Computed values

1. ordered W0.5Mo0.5 in Cmmm, under biaxial strain of -3.6% in the (001) plane: LAK density of states within about 0.2 eV of the Fermi level 0.472 states/eV per atom, energy relative to the unstrained cell 68.57 meV/atom, mean in-plane stress, positive in tension -19.96 GPa
2. lanthanum scandium aluminum oxide (LaScAl2O6) in I-42m, at p = 1.5 GPa: HSE06+D3(BJ)-ATM computed smallest direct gap 4.661 eV
3. Cd4P2Se in P-6m2, on the lattice of Cd4As2Se: r2SCAN density of states within about 0.2 eV of the Fermi level 0.056 states/eV per atom
4. intermetallic AgCu2Al in P3m1: EAM (force field) elastic constant C11 136.5 GPa, elastic constant C12 90.68 GPa, elastic constant C13 67.30 GPa, elastic constant C33 127.1 GPa, elastic constant C44 4.00 GPa
5. sodium silver indium sulfide (NaAgIn2S4) in C2/m, at p = 1 GPa: PBE computed smallest direct gap 1.109 eV
6. ordered Ga0.5Al0.5Bi in R3m: r2SCAN (remark: doubtful) density of states within about 0.2 eV of the Fermi level 0.018 states/eV per atom
7. intermetallic MoPt in P-6m2, under biaxial strain of -2% in the (0001) plane: PET-OMat-S (machine-learned potential) (remark: without LO-TO splitting) highest zone-center phonon frequency 201 cm-1
8. potassium zinc telluride (K6ZnTe4) in P63mc, keeping the K6CdTe4 lattice: HSE06@PBE computed smallest direct gap 2.209 eV
9. yttrium scandium indium nitride (YScIn2N4) in R-3m, uniaxial [11-20] strain of -3%: PBEsol0 computed smallest direct gap 3.565 eV
10. AsGaInP in I212121: PBEsol mean electron effective mass 0.03 m_e
11. beta-Ge3N4 in P63/m: PBE volume 13 Å³/atom
12. hafnium zirconium niobium selenide (Hf2ZrNbSe8) in P-3m1, keeping the Hf2ZrNbS8 lattice: rev-vdW-DF2 computed band gap 0.0 eV
13. Au2Bi in Fd-3m: PBE volume 22 Å³/atom; vs experiment: volume = 20.87 Å³/atom (diffraction)
14. ordered Cd0.5Zn0.5Se in R3m, under biaxial strain of +1.5% in the (0001) plane: PBEsol strain normal to the (0001) plane -1.128 %
15. sodium lithium bismuth oxide (NaLiBi2O6) in R3: PBE (remark: doubtful) mean electronic relative permittivity 7.458, long-wavelength refractive index (mean over directions) 2.731
16. O4SiTi in I-4, under biaxial strain of +0.5% in the (110) plane: PBE (remark: doubtful: differences from other cells or methods may come from unequal k-meshes, smearings or other settings) mean electron effective mass 4.03 m_e
17. AlNbO4 in Imm2, +3% biaxial strain in the (001) plane: PBE volume 17 Å³/atom
18. glaserite-type K3NaO8Se2 in P-3m1, uniaxial [1-100] strain of -3%: r2SCAN (remark: doubtful) hole mass (harmonic mean over directions) 3.056 m_e
19. CaO4S in F-43m, uniaxial [111] strain of -2%: RPBE mean electron effective mass 0.71 m_e
20. Se5TeZn6 in P3m1: PBEsol density 5.441 g/cm³, mean distance to the nearest neighbour 2.454 Å, lattice constant a 4.029 Å, lattice constant c 19.86 Å, mean distance from the Zn site to its 4 nearest neighbours 2.473 Å
21. C3GeSi4 in Cm: PBEsol lattice constant a 10.99 Å, lattice constant b 3.170 Å, lattice constant c 5.797 Å, density 3.684 g/cm³, mean distance to the nearest neighbour 1.948 Å, β of the conventional cell 99.44 °
22. tin oxide (SnO), 2D sheet: PBEsol lattice constant a 3.779 Å, mean distance to the nearest neighbour 2.226 Å, height between the outermost atoms 2.352 Å, shortest distance from O to its first shell of neighbours 2.226 Å, longest distance from O to its first shell of neighbours 2.226 Å
23. Al3AsGaPSb2 in Pm: PET-OMat-S (machine-learned potential) formation energy -0.3 eV/atom
24. AsNiSe3 in C2/m, [100]–[010] shear strain: +4.5%: rev-vdW-DF2 density of states within about 0.2 eV of the Fermi level 0.594 states/eV per atom, energy relative to the unstrained cell 1.060 meV/atom, shear stress 0.340 GPa